- monoclinic Sr2CaWO6 in P21/c: HSE06 hybrid DFT calculated minimum direct band gap 4.76 eV [measured: band gap = 3.51 eV (double perovskite, powder, optical gap quoted from earlier work)]
- CrC6O6 in Pnma: vdW-DF3-opt2 calculated minimum direct band gap 3.48 eV
- YbPO4 in I41/amd: HSE06 hybrid DFT calculated minimum direct band gap 4.63 eV
- orthorhombic RbCuZrS3 in Cmcm, r2SCAN-optimized structure: LAK calculated minimum direct band gap 0.94 eV [measured: band gap = 1.44 eV (diffuse reflectance)]
- tetragonal NaInTe2 in I4/mcm: HSEsol calculated minimum direct band gap 1.54 eV
- CsInCl3 in I4/m: HSEsol calculated minimum direct band gap 2.84 eV [measured: optical gap = 2.9 eV (charge-ordered distorted double perovskite, 300 K, optical absorbance in diamond anvil cell)]
- ErFeO3 orthoferrite: PBE0 (remark: 4f levels left out) calculated minimum direct band gap 4.42 eV [measured: ErFeO3 (Pnma): band gap = 2.1 eV (nanostructure)]
- monticellite (CaMgSiO4): HSEsol calculated minimum direct band gap 6.52 eV